Calculated properties

According to HISS, ordered Cd1.5Zn0.5SnO4 (Pm, #6) has a calculated widest gap near the Fermi level of 3.193 eV and a calculated gap between filled and empty levels of 3.193 eV. At the MVS level, Sn substituting for Bi (site 3 of 4) in BiBr (P-1) (1 in 16) shows a calculated widest gap near the Fermi level of 0.355 eV and a calculated gap between filled and empty levels of 0.355 eV. In the lab, undoped BiBr (C2/m) shows a band gap of 0.22 eV (infrared absorption at room temperature). At the HSE06 level, ordered Mg0.5Cd0.5Se0.5Te0.5 (R3m, #160) shows a calculated widest gap near the Fermi level of 1.808 eV and a calculated gap between filled and empty levels of 1.808 eV. At the HSE06 level, a neutral oxygen vacancy (V_{O}) (site 1 of 8) in ordered Mg0.25Zn0.75WO4 (P2, #3) (24 atoms per supercell) shows a calculated widest gap near the Fermi level of 2.588 eV, a calculated gap between filled and empty levels of 1.315 eV, a net spin moment of the cell of 2 μB and a largest spin moment on one atom of 0.641 μB. At the DD-RSH-CAM level, a neutral selenium-on-sulfur antisite defect (Se_{S}) (site 1 of 2) in ordered CdS0.4Se0.2Te0.4 (Cm, #8) (30 atoms per supercell) shows a calculated widest gap near the Fermi level of 1.385 eV and a calculated gap between filled and empty levels of 1.385 eV. According to MS-B86bl, ZrTi2O6 (C2) has a calculated widest gap near the Fermi level of 4.153 eV and a calculated gap between filled and empty levels of 4.153 eV. At the HSE06 level, Te substituting for Cl in RbGeF2Cl (P21/m) (1 in 6) shows a calculated widest gap near the Fermi level of 2.545 eV and a calculated gap between filled and empty levels of 0.000 eV. According to HSE06, I substituting for S in RbTlS (P3m1) (1 in 9) has a calculated widest gap near the Fermi level of 1.977 eV and a calculated gap between filled and empty levels of 0.000 eV.